Calculated properties

Compound  Space group  System  Method  Remark  Total magnetic moment per atom [μ_B/atom]  experiment
Co (cobalt metal)  Fm3̄m  -  GGA-PBEsol  -  1.60  saturation moment per atom = 1.7 μB (close-packed cubic)
ZnMnTe2  Pmmm  -  revTPSS  -  0.00  -
Mn₃Co₃Ga₂N₂  Pmmm  -2% isotropic strain within the (100) plane  GGA-PBEsol  -  0.17  -
Cu₂CoSnSe₄ (copper cobalt tin selenide)  Fmm2  at 4.5 GPa  GGA-PBEsol  -  0.00  -
MnTe  P63/mmc  +0.5% biaxial strain in the (11-20) plane  PBE+rVV10L  -  0.00  -
CdCl2-type nickelous chloride  R3̄m  -1% isotropic strain within the (0001) plane  r²SCAN  -  0.67  -
NdMn₂Si₂  I4/mmm  -1% [001] uniaxial strain  GGA-PBEsol  -  1.30  unstrained NdMn2Si2 (ThCr2Si2 type, I4/mmm): saturation moment per atom = 1.03 μB (powder, 4.2 K, at 20 kOe, Faraday method)
Mn₆SnBi  P6̄m2  -  r²SCAN  -  2.28  -
TaMoIn₆  P4/mmm  +1% isotropic strain within the (100) plane  GGA-PBE  -  0.12  -
PtMnO₄  Cmmm  -  r²SCAN  -  0.53  -
ordered MnSe₀.₇₅Te₀.₂₅  Pmm2  -  optB88-vdW+U  -  0.00  -
Ti3VS8  P2/m  -  DFT-LDA  -  0.01  -
D03 Fe3Ga  Fm-3m  -  RPBE  -  1.69  -
RbMn₄VO₇  Cmc2₁  -  PBE+U  -  0.00  -
Pb₂FeTaO₆ (lead ferrotantalate)  P4/mmm  in the Ba₂FeTaO₆ lattice  WC  -  0.43  -
Co₄NiGe  P6̄m2  at 7.5 GPa  DFT-LDA  -  0.80  -
Ru3Co2Ni  P-3m1  -  GGA-PBE  -  0.51  -
Rb₂Na₃FeO₄  Ibam  -  r²SCAN  -  0.00  -
Sr₂MnCoO₆  P4/mmm  -2.4% (100) biaxial strain, out-of-plane dimension fixed  DFT-LDA  -  0.44  -
MnCl₂ (manganous chloride)  C2/m  shear strain of +2.25% between the [100] and [010] directions  GGA-PBEsol  -  0.00  -
Fe5CoTe6  P-3m1  -  GGA-PBEsol  -  0.85  -
PdCo  R3̄m  -0.75% isotropic strain within the (0001) plane  AM05  not the ground state  0.00  unstrained PdCo (phase not stated): saturation moment per atom = 1.16 μB
H4CoO2BrCl  Cm  -  HSE  -  0.33  -
RuRhCo₂  Cm  -  GGA-PBE  -  0.77  -
perovskite KCoF3  Pm-3m  -  GGA-PBEsol  not the ground state  0.60  -
Sr₂RuTaO₆  P4/mmm  +1.5% [110] uniaxial strain  GGA-PBEsol  -  0.10  -
Ni₇Zn₅B₃  Pmma  -  GGA-PBE  -  0.00  -
FeB  Pnma  -0.5% biaxial strain in the (001) plane  GGA-PBEsol  -  0.55  unstrained FeB (beta-FeB type, Pnma): saturation moment per atom = 0.55 μB (4 K, magnetometry)
AgNiCrO₄  P2₁/m  -  r²SCAN  -  0.00  -
NaCrO₂ (sodium chromium oxide)  C2/m  at 8 GPa  GGA-PBEsol  -  0.00  -
LaGdRu₆Sn₄  P6/mmm  -  r²SCAN  -  0.83  -
In₂MnSnTe₄  I4̄2m  +0.8% isotropic strain within the (001) plane  GGA-PBE  -  0.00  -